Compound & Space group & Case & Method & Remark & Result & experiment \\
\hline
Sn3AuBa & I4mm & - & DFT (r2SCAN) & - & minimum optical phonon frequency ω_min at the Γ point (imaginary modes negative) 49.70 cm-1 & - \\
AgNaBeSiSe4 & I-4 & uniaxial strain ∥ [110]: -1.6% & DFT (r2SCAN) & - & computed electronic band gap 2.06 eV & - \\
chalcopyrite lithium indium telluride & I-42d & under biaxial strain of +2.4% in the (110) plane & DFT (r2SCAN) & - & static dielectric constant 9.3 & unstrained LiInTe2 (tetragonal, I-42d): static permittivity = 7.9 \\
Al2AsSb & P4/nmm & - & AM05 & - & volume per atom 20.4 Å3/atom & - \\
AgPtZr & I4mm & - & RPA@PBEsol & doubtful: it includes the strain energy of another functional's geometry & heat of formation -0.68 eV per atom & - \\
Ag3Zn3Pt2La4 & Fmm2 & - & DFT (r2SCAN) & - & heat of formation -0.63 eV per atom & - \\
VCu2AgSe4 & P-42m & - & HISS+SOC & - & minimum optical phonon frequency ω_min at the Γ point (imaginary modes negative) 51.48 cm-1 & - \\
Al2NiAg3La2 & P3m1 & - & DFT (LDA) & doubtful: it includes the strain energy of another functional's geometry & heat of formation -0.30 eV per atom & - \\
h-boron nitride & P6_3/mmc & +1.5% shear, axes [0001] and [1-100] & rev-vdW-DF2 & doubtful: the differences between the cells may be largely numerical noise or rounding; without LO-TO splitting & highest phonon wavenumber at q = 0 (without LO–TO splitting) 1352 cm-1 & unstrained BN (hexagonal, AA' stacking, P63/mmc): highest zone-centre phonon = 1367 cm⁻¹ (infrared spectroscopy) \\
AgMgAs & P4/nmm & - & PET-MAD-S 1.6 (machine-learned potential) & - & Hill-averaged shear modulus GH 28.63 GPa; VRH Young's modulus 75.77 GPa; elastic constant C11 121.3 GPa; elastic constant C12 36.90 GPa; elastic constant C13 55.34 GPa; elastic constant C33 105.2 GPa & - \\
bct Si & I4/mmm & at 6 GPa & DFT (r2SCAN) & - & volume per atom 20.0 Å3/atom & Si (Fd-3m) at ambient pressure: volume = 20.02 Å³/atom (300 K, diffraction) \\
TaCrSrBaO6 & F-43m & under 4 GPa pressure & DFT (r2SCAN) & not the ground state & largest atomic spin magnetic moment 2.499 μB & - \\
ZrV2Mo3 & Cmmm & - & DFT-PBEsol & - & vL (polycrystal) 5.565 km/s; speed of sound (shear waves, polycrystal) 2.413 km/s; Debye temperature ΘD from the average sound velocity 326.8 K & - \\
SnCuY3S7 & P6_3 & - & r2SCAN+D3(BJ)-ATM & - & average high-frequency dielectric constant 7.068; long-wavelength refractive index n∞ averaged over polarisation directions 2.659 & - \\
Ga4InP5 & R3m & - & DFT (r2SCAN) & - & volume per atom 21.3 Å3/atom & - \\
AlAuTi & P-62m & - & MACE-MPA-0 (machine-learned potential) & - & minimum optical phonon frequency ω_min at the Γ point (imaginary modes negative) 72.59 cm-1 & - \\
Ga2IrBa & R-3m & - & PET-OMat-S (machine-learned potential) & - & heat of formation -0.48 eV per atom & - \\
InGa2BP4 & R3m & -0.5% biaxial strain in the (0001) plane & hybrid DFT (HSE06) & - & computed electronic band gap 0.88 eV & - \\
RaS2 & C2/c & under biaxial strain of +1.6% in the (001) plane & HISS & - & volume per atom 32.3 Å3/atom & - \\
VCa2N3 & C2/c & - & r2SCAN+D3(BJ)-ATM & - & volume per atom 14.1 Å3/atom & - \\
T′-lanthanum cuprate & - & - & hybrid DFT (HSE06) & - & mean density of states in a window of roughly ±0.2 eV centred on EF 0.085 states/eV per atom & - \\
SnHfO4 & Cmmm & under 5 GPa pressure & DFT (r2SCAN) & - & minimum optical phonon frequency ω_min at the Γ point (imaginary modes negative) 108.3 cm-1; Tr(κL)/3 at 300 K 36.76 W/(m·K); mean κ_lat of the monoisotopic crystal at T = 300 K 37.51 W/(m·K) & - \\
InPdTiMg & P4mm & constrained to the MgTiCuIn lattice & DFT-PBEsol & - & electrical resistivity at 300 K 44.0 micro-ohm cm & - \\
Ta3Ni2 & I4/mmm & - & hybrid DFT (HSE06) & - & volume per atom 15.1 Å3/atom & - \\
PdIrNb2 & P4/mmm & - & DFT (r2SCAN) & - & in-plane ρλ product 6.070 10⁻¹⁶ Ω m²; (ρλ)_c 9.930 10⁻¹⁶ Ω m² & - \\
LiRhTe2 & R-3m & - & DFT-PBEsol & without LO-TO splitting & highest phonon wavenumber at q = 0 (without LO–TO splitting) 202 cm-1 & - \\
Ti2CSb & R-3m & - & DFT-PBEsol & - & mean density of states in a window of roughly ±0.2 eV centred on EF 0.831 states/eV per atom; Fermi-surface average of vF 3.894 10⁵ m/s; Hill-averaged shear modulus GH 42.49 GPa; VRH Young's modulus 115.8 GPa; elastic constant C11 217.2 GPa; elastic constant C12 127.0 GPa & - \\
monoclinic SiAs & C2/m & at 3 GPa & HSE06+D3(BJ) & - & computed Eg^dir 0.895 eV & SiAs (C2/m) at ambient pressure: band gap = 1.45 eV (powder, diffuse reflectance) \\
GaAl5Sb6 & C222 & - & DFT (r2SCAN) & - & computed Eg^dir 1.270 eV & - \\
GaAlCu2Se2Te2 & C2 & - & SCAN+rVV10 & - & hole effective mass mh* harmonically averaged over directions 0.227 m0; alloy formation enthalpy from the I212121 parent compounds CuAlSeTe and CuGaSeTe 0.696 meV atom⁻¹ & - \\
baddeleyite-type NbNO & P21/c & +1% biaxial strain in the (010) plane & DFT-PBEsol & - & volume per atom 10.7 Å3/atom & unstrained NbNO (P21/c): volume = 10.65 Å³/atom (diffraction) \\
MoVF6 & R-3 & uniaxial strain ∥ [11-20]: +2.25% & PBEsol+SOC & - & magnetization M 0.62 μB per atom & - \\